Calculated properties

- SrHfO₃ (space group P4mm): HSE06 calculated min. direct gap 5.699 eV; vs measured: SrHfO3 (Pnma): band gap 6.1 eV (film, spectroscopic ellipsometry)
- HfTiO4 (space group Pmmn), at 8 GPa: LAK calculated bandgap 2.91 eV; vs measured: HfTiO4 (orthorhombic, Pbcn): optical gap 3.42 eV (film, annealed, indirect allowed transition, XPS Hf:Ti 0.38:0.62, optical absorption)
- SnCdSSe (space group Pm), -3% biaxial strain in the (001) plane: optB88-vdW N(E) within ~0.2 eV of E_F 0.126 states/eV per atom
- HfZrO₄ (space group I4₁/a): PBEsol static k value 55.8; vs measured: Hf0.5Zr0.5O2 (alloy): static permittivity 61 (10 nm film, 1 kHz, zero bias, oxygen-deficient (0.1 s ozone dose), mixed orthorhombic/tetragonal, small-signal capacitance)
- InGa3Al2N6 (space group P-4m2), +3% biaxial strain in the (001) plane, other dimensions held: PBE (remark: without LO-TO splitting) highest Γ-point phonon frequency 692 cm-1
- SnSiC₂ (space group P6̄m2): LDA atomic volume 16.2 Å³ per atom
- calcite CaCO3 (space group R-3c), at 6 GPa: MACE-MPA-0 (machine-learned potential) atomic volume 11.7 Å³ per atom; vs measured: CaCO3 (R-3c) at ambient pressure: volume 12.27 Å³/atom (diffraction)
- GaP (space group P63mc), at 10 GPa: PBE frequency of the lowest Γ-point optical mode (negative values denote imaginary frequencies) 64.47 cm-1, relative permittivity ε_r (electronic contribution, averaged over directions) 9.823; vs measured: GaP (F-43m) at ambient pressure: electronic permittivity 9.1 (optical dielectric constant)
- Hg₃Zn₃S₅Se (space group P3m1), +1% (0001) biaxial strain: PBEsol length of lattice vector a 4.006 Å, length of lattice vector c 19.83 Å, volumetric mass density 6.249 g/cc, mean nearest-neighbour distance 2.412 Å, d_min(Se–first shell) 2.442 Å, largest Se–ligand distance in the first coordination shell 2.611 Å
- NiF₂ (space group P4₂/mnm), constrained to the VF₂ lattice: PBE calculated bandgap 0.78 eV; vs measured: unstrained NiF2 (P42/mnm): band gap 9.0 eV
- HfTi₃O₈ (space group Pmmm): GFN1-xTB (tight binding) (remark: doubtful) average electron effective mass 1.49 m_0
- BiVS4 (space group P2/m), +3% biaxial strain in the (100) plane: PBE+D3(BJ) N(E) within ~0.2 eV of E_F 0.408 states/eV per atom, electron spin polarization in an energy window around E_F 50.15 %, maximum spin magnetic moment on a single atom 0.367 μ_B, strain energy 15.30 meV per atom, average in-plane normal stress (+ tensile, − compressive) 3.971 GPa
- MoS₂, 2D slab: Stillinger-Weber (force field) average in-plane Young's modulus Y_2D 97.67 N/m
- Al₂AsSb (space group P3m1): PBEsol direction-averaged hole mass m_h (harmonic mean) 0.248 m_0, VRH shear modulus G 32.13 GPa, modulus of elasticity (Hill average) 81.97 GPa, c11 107.4 GPa, c12 41.16 GPa
- MgCd₃MnO₆ (space group R3̄c): PBE+U atomic volume 12.9 Å³ per atom
- cubic AgTaO₃: PW91 atomic volume 12.6 Å³ per atom; vs measured: AgTaO3 (R3c): volume 12.10 Å³/atom (diffraction)
- HgPSe₂ (space group R3̄m), under 1 GPa pressure: PBE+D3 N(E) within ~0.2 eV of E_F 0.483 states/eV per atom, Fermi velocity averaged over the Fermi surface 6.943 10⁵ m/s
- AlNbO4 (space group P-4m2), on the lattice of ScNbO4: r2SCAN (remark: doubtful) average electron effective mass 0.71 m_0
- corundum-type Ga₂O₃, +2.4% (0001) biaxial strain: r2SCAN length of lattice vector a 5.106 Å, length of lattice vector c 13.21 Å, volumetric mass density 6.261 g/cc, mean nearest-neighbour distance 1.951 Å, d_min(Ga–first shell) 1.951 Å, largest Ga–ligand distance in the first coordination shell 2.095 Å; vs measured: unstrained Ga2O3 (alpha, R-3c): density 6.44 g/cm³; unstrained Ga2O3 (α (corundum type), R-3c): a = 4.979, c = 13.429 Å (297 K, X-ray diffraction)
- InTe (space group C2/m): LDA (remark: doubtful: it includes the strain energy of another functional's geometry) ΔE relative to P6̄m2 7.10 meV per atom
- Ag₂In₂SSe₃ (space group C2), uniaxial strain ε = -0.75% along [100]: PET-MAD-S 1.6 (machine-learned potential) strain energy 0.143 meV per atom, uniaxial stress (tension positive) -0.214 GPa
- Ta₂NbGe₆ (space group C222): PBEsol atomic volume 15.8 Å³ per atom
- InBP₂ (space group P4̄m2), +3% (001) biaxial strain: r2SCAN length of lattice vector a 3.701 Å, length of lattice vector c 10.83 Å, volumetric mass density 4.199 g/cc, mean nearest-neighbour distance 2.254 Å, d_min(In–first shell) 2.473 Å, largest In–ligand distance in the first coordination shell 2.501 Å
- Sc₂In₂GaN₅ (space group R3m): PET-OMat-S (machine-learned potential) frequency of the lowest Γ-point optical mode (negative values denote imaginary frequencies) 74.94 cm-1